Computed values

FeB-type HfSi in Pnma, no. 62, +2% uniaxial deformation along [100] / LDA / density of states within about 0.2 eV of the Fermi level 0.243 states/eV per atom
TiMo in Pm-3m / r²SCAN / bulk modulus 180 GPa
CuAsF4 in Cmmm, at 12 GPa / RPBE / computed band gap 0.00 eV
tetragonal ordered Sn0.5Ge0.25Si0.25 in P-4m2, no. 115, -1.5% (001) biaxial strain / LDA / energy relative to the unstrained cell 3.977 meV/atom / mean in-plane stress, positive in tension -1.546 GPa
CsCl-type LuAg / GGA-PBE / lattice constant a 3.562 Å / density 10.39 g/cm³ / mean distance to the nearest neighbour 3.085 Å [experimental value: a = 3.54 Å (CsCl type, 298 K)]
trigonal C2 Ge1 Pb3 in P3m1, no. 156 / LDA / density of states within about 0.4 eV of the Fermi level 0.365 states/eV per atom
VTaC2 in P-6, -2.4% biaxial strain in the (11-20) plane / GGA-PBE (remark: doubtful: the average over energy may be far from the value at the Fermi level itself, and can even change the other way) / density of states within about 0.4 eV of the Fermi level 0.566 states/eV per atom
trigonal ordered In0.5Ga0.5S0.5Se0.5 in P3m1, no. 156, +1.5% (0001) biaxial strain / HSE06@PBE / computed smallest direct gap 1.067 eV
trigonal Ge1 Pb5 Sn2 in P3m1, no. 156, -1.5% uniaxial deformation along [0001] / r²SCAN / density of states within about 0.4 eV of the Fermi level 0.232 states/eV per atom
tetragonal Ca1 Si2 in I4/mmm, no. 139 / PET-MAD-S 1.6 (machine-learned potential) / energy relative to the R-3m (form 1) structure 292.2 meV/atom
rhombohedral Gd2 P1 Se1 in R-3m, no. 166, +1% (0001) biaxial strain / GGA-PBEsol / mean Fermi velocity 4.030 10⁵ m/s / largest spin moment on one atom 6.762 μB / energy relative to the unstrained cell 1.886 meV/atom / mean in-plane stress, positive in tension 1.335 GPa
trigonal Ni1 O6 P2 in P-31m, no. 162 / GGA-PBE (remark: not the ground state) / magnetic moment 0.22 μB/atom
HfNiGe2Si2 in F222 / GGA-PBE / formation energy -0.07 eV/atom
cubic Fe1 Mn2 Si1 in Fm-3m, no. 225 / r²SCAN (remark: not the ground state) / density of states within about 0.2 eV of the Fermi level 0.401 states/eV per atom / mean Fermi velocity 4.930 10⁵ m/s / spin polarisation near the Fermi level 33.43 % / largest spin moment on one atom 3.045 μB
AlB3N2P2 in P-6m2 / LDA / computed smallest direct gap 0.556 eV
rhombohedral Bi1 Sb1 Se3 in R3m, no. 160 / r²SCAN+D3(BJ) (remark: doubtful: it includes the strain energy of another functional's geometry) / formation energy -0.34 eV/atom
tetragonal Al2 La1 Lu1 O6 in I-42m, no. 121, +1% (001) biaxial strain / mBJ / computed smallest direct gap 4.888 eV
Ga-I, +3.6% (100) biaxial strain / PBE+rVV10L / volume 20.5 Å³/atom [experimental value: unstrained Ga (Cmce): volume 19.47 Å³/atom (diffraction)]
TaTi2VSi4 in Pmm2 / GGA-PBEsol / formation energy -0.46 eV/atom
monoclinic Bi5 S12 Sb3 in Pm, no. 6 / r²SCAN+rVV10 / computed band gap 1.47 eV
rhombohedral Au1 Ni1 in R-3m, no. 166, -3% (0001) biaxial strain / MACE-MPA-0 (machine-learned potential) / volume 14.3 Å³/atom
orthorhombic Cu7 Ni1 in Cmmm, no. 65, under an applied pressure of 12 GPa / MACE-MPA-0 (machine-learned potential) / volume 11.0 Å³/atom
tetragonal Ga2 Nb1 Ni9 in P4/mmm, no. 123, -2% (001) biaxial strain / GGA-PBEsol (remark: doubtful: the average over energy may be far from the value at the Fermi level itself, and can even change the other way) / density of states within about 0.4 eV of the Fermi level 0.531 states/eV per atom
trigonal As1 Cd1 Cl1 Hg1 in P3m1, no. 156, under an applied pressure of 0.5 GPa / GGA-PBE / density of states within about 0.2 eV of the Fermi level 0.163 states/eV per atom
monoclinic I1 Ta2 in C2/m, no. 12 / r²SCAN / density of states within about 0.2 eV of the Fermi level 0.802 states/eV per atom / mean Fermi velocity 3.927 10⁵ m/s
orthorhombic O6 Si2 Ti1 in C222, no. 21, +2.4% (100) biaxial strain / GGA-PBE / computed band gap 3.99 eV
tetragonal Al2 Cu1 Ni1 in P4/mmm, no. 123, [001] axis strained by +3%, remaining dimensions unchanged / r²SCAN / lowest optical phonon at the zone centre (negative if imaginary) 145.0 cm⁻¹
tetragonal F1 H2 Sc1 in P4/mmm, no. 123, in the unit cell of InH2F / GGA-PBE / elastic constant C33 133.9 GPa / elastic constant C44 16.34 GPa / Poisson's ratio (Hill average) 0.299 / longitudinal speed of sound in a polycrystal 6.557 km/s / transverse speed of sound in a polycrystal 3.513 km/s / elastic Debye temperature 466.9 K
cubic Ni7 Pr4 Si6 in Im-3m, no. 229 / GGA-PBE / volume 17.0 Å³/atom
rhombohedral S1 Sb2 Se1 Te1 in R3m, no. 160, -0.75% (0001) biaxial strain / GW (G0W0@PBE) / computed band gap 0.67 eV
tetragonal Cd1 Te3 Zn2 in I-4m2, no. 119, sheared by +4.5% between the [001] and [110] axes / HSEsol / computed band gap 1.76 eV
orthorhombic ordered W0.5Mo0.5O3 in Imma, no. 74, under an applied pressure of 6 GPa / HSE06@PBE / computed band gap 1.82 eV